{"compound": "SnReSe4", "space_group": "P-6m2", "system": "+3.6% shear strain between [11-20] and [1-100]", "method": "DFT (LDA)", "computed band gap [eV]": 0.0}
{"compound": "hexagonal MoTe2", "system": "+3.6% uniaxial strain along [1-100]", "method": "GW (G₀W₀@PBE)", "computed band gap [eV]": 0.9, "observed": "unstrained MoTe2 (2H, P63/mmc): band gap 0.88 eV (300 K, infrared measurement at ambient conditions)"}